Calculated properties

With r²SCAN, we obtain for monoclinic Ni$_8$GeSi$_7$ (Pm) (+4.5% strain applied along the [100] axis) a D(E) averaged from about 0.4 eV below to about 0.4 eV above E$_F$ of 0.288 states/eV per atom and a σ (uniaxial, tension positive) of 4.995 GPa.

Calculations on orthorhombic ZrTiSiGe (Pmm2) with GGA-PBE yield a D(E) averaged from about 0.2 eV below to about 0.2 eV above E$_F$ of 0.499 states/eV per atom.

With PBE0@PBE, we obtain for trigonal GeSi$_3$ (P3m1) (+0.8% strain applied along the [0001] axis) a calculated band gap E$_g$ of 1.58 eV.

Calculations on SnSiO4 (Pmma) with HSE yield a calculated band gap E$_g$ of 3.98 eV.

Calculations on an isolated sheet of Bi$_2$OSe$_2$ (same cell size and shape as Bi$_2$OS$_2$) with PBE+D3(BJ) yield a valence band maximum below the vacuum level of 5.34 eV.

With rigid-ion Morse (force field), we obtain for cubic SrTiO3 (Pm-3m) (+0.5% uniaxial strain along [111]) (remark: without LO-TO splitting) a top zone-centre optical mode of 691 cm⁻¹. In experiments on unstrained SrTiO3 (cubic perovskite, Pm-3m), the highest zone-centre phonon is 546 cm⁻¹ (earlier experimental reports).

With GGA-PBEsol, we obtain for orthorhombic BaCaNb$_2$O$_6$ (Pmm2) a D(E) averaged from about 0.2 eV below to about 0.2 eV above E$_F$ of 0.247 states/eV per atom.

Calculations on orthorhombic PtSi (Pnma) (-1% uniaxial strain along [010]) with GGA-PBEsol yield a lattice parameter along the a axis of 5.603 Å, a b of 3.572 Å, a c of 5.936 Å, a ρ of 12.48 g/cm^3, a nearest-neighbor distance averaged over all atoms of 2.425 Å and a shortest center-to-vertex distance in the Pt coordination polyhedron of 2.425 Å. In experiments on PtSi (Pnma), a = 5.61, b = 3.6, c = 5.95 Å (powder, X-ray diffraction, on the paper's own axes). In experiments on unstrained PtSi (orthorhombic, Pnma), the density is 12.4 g/cm³ (298 K).